Computed values

Formula, Space group, System, Theory, Volume [Å^3/atom], measured
delafossite CuScO2, R-3m, -, r2SCAN, 13, volume 12.75 Å³/atom (diffraction)
triclinic NaZnCdAlSe3S, "P1, #1", -, HSE06, 25, -
monoclinic ordered Sn0.5Ge0.5S0.5Te0.5, "Pm, #6", +1% isotropic strain within the (100) plane, rev-vdW-DF2, 29, -
rhombohedral ordered Ga0.6Al0.4P0.4Sb0.6, "R3m, #160", +0.5% isotropic strain within the (0001) plane, r2SCAN, 26, -
orthorhombic Mg3Y6CuNi2, "Cmmm, #65", -, HSE06, 24, -
tetragonal VTaSi, "P4/nmm, #129", -, HSE06, 15, -
tetragonal ordered MgSn0.5Ge0.5P2, "I-4, #82", -, PET-MAD-S 1.6 (machine-learned potential), 24, -
orthorhombic ordered Cd0.25Zn0.75O, "Pmm2, #25", -, r2SCAN, 13, -